| compound | space group | system | functional | remark | result | measured |
|---|---|---|---|---|---|---|
| bcc niobium(110) surface | - | 11.5 Å thick film | LDA | - | electron work function 4.8 eV | work function = 4.63 eV ((110) face) |
| In2Al2As2PSb | Amm2 | - | PBEsol | - | bulk modulus B 61 GPa | - |
| CsRbSnI6 | F-43m | - | revPBE | - | formation energy -1.0 eV atom⁻¹ | - |
| FeCo | - | (110)-cut slab, ~8 Å thick, outermost Co replaced by Al | PBE | - | electron work function 4.4 eV | - |
| In2Ga2SSe3 | P3m1 | As substituting for Se (AsSe) (site 2 of 3), 8.33% As doping | LDA | doubtful: the moment doesn't fit the electron count, so bands are partly filled on this k-mesh | net spin magnetization integrated over the cell 0.556 μB; maximum site-projected spin moment 0.047 μB | - |
| Sn2PtS3Se3 | Cm | sheet, 2 layers | r²SCAN+rVV10 | - | cleaving energy 0.3 J m-2 | - |
| Ni2SiGe | Pmc21 | (010) surface, 11.5 Å film | PBE | - | nearest-neighbor distance averaged over all atoms 2.307 Å; slab thickness d between the centres of the outermost atoms 10.02 Å; min. internuclear distance 2.234 Å | - |
| Ga5AlP3As3 | Pmm2 | neutral Ga-on-P antisite (GaP) (site 1 of 3), calculated in a cell of 24 atoms | PBEsol | - | theoretical max. energy gap near EF 0.589 eV; theoretical HOMO-LUMO energy gap ΔEHL 0.000 eV | - |
| diyttrium carbide electride(11-20) surface | R-3m | 9.0 Å thick film | r²SCAN | - | DOS near EF (about ±0.2 eV) 0.923 states/eV per atom | - |
| SnPtSe4 | P-3m1 | - | PBE | - | DOS near EF (about ±0.4 eV) 0.211 states/eV per atom | - |
| AuCu3Sn4 | P2/m | Al substituting for Sn (next to 2 Au and 4 Cu), 1 in 16 | r²SCAN | - | DOS near EF (about ±0.4 eV) 0.334 states/eV per atom | - |
| IrCo2Pt3 | P-3m1 | - | PBEsol | - | formation energy 0.0 eV atom⁻¹ | - |